Calculated properties

With PET-OMat-S (machine-learned potential), we obtain for cubic Li2MnSn (No. 225) (remark: without LO-TO splitting) a highest Γ-point phonon frequency of 359 cm⁻¹. Calculations on tetragonal CoIn2Ni (No. 123) ((001) in-plane biaxial strain of -0.8%) with DFT (PBEsol) (remark: without LO-TO splitting) yield a highest Γ-point phonon frequency of 198 cm⁻¹. With rigid-ion Morse (force field), we obtain for GeSiO4 (Pmn21) (remark: without LO-TO splitting) a highest Γ-point phonon frequency of 1003 cm⁻¹. With r2SCAN meta-GGA, we obtain for δ-tungsten mononitride (remark: without LO-TO splitting) a highest Γ-point phonon frequency of 477 cm⁻¹. Calculations on tetragonal CoGePtSi (No. 99) with PET-OMat-S (machine-learned potential) (remark: without LO-TO splitting) yield a highest Γ-point phonon frequency of 370 cm⁻¹. Calculations on 4H-Ge (P63/mmc) (+2.25% shear strain between [1-100] and [0001]) with GFN1-xTB (tight binding) (remark: without LO-TO splitting) yield a highest Γ-point phonon frequency of 231 cm⁻¹. Measurements on Ge (Fd-3m) find a highest zone-centre phonon of 300 cm⁻¹ (at room temperature, by Raman spectroscopy, on intrinsic Ge). With SevenNet-0+D3(BJ) (machine-learned potential), we obtain for MoSeTe (R3m) (remark: without LO-TO splitting) a highest Γ-point phonon frequency of 280 cm⁻¹. Calculations on hexagonal AlGaIn2S6 (No. 187) with PBEsol+D3(BJ)-ATM (remark: without LO-TO splitting) yield a highest Γ-point phonon frequency of 460 cm⁻¹. With DFT (PBEsol), we obtain for rhombohedral HgSeTeZn (No. 160) (remark: without LO-TO splitting) a highest Γ-point phonon frequency of 175 cm⁻¹. Calculations on In4AlNP4 (R3m) with PET-OMat-S (machine-learned potential) (remark: without LO-TO splitting) yield a highest Γ-point phonon frequency of 504 cm⁻¹. With DFT (PBE), we obtain for cubic GeTi (No. 225) (remark: without LO-TO splitting) a highest Γ-point phonon frequency of 288 cm⁻¹. With r2SCAN meta-GGA, we obtain for rhombohedral GeSi (No. 160) (remark: without LO-TO splitting) a highest Γ-point phonon frequency of 470 cm⁻¹. As measured, Si0.5Ge0.5 (diamond-type random alloy, Fd-3m) has a highest zone-centre phonon of 490 cm⁻¹ (film, 300 K, Raman scattering).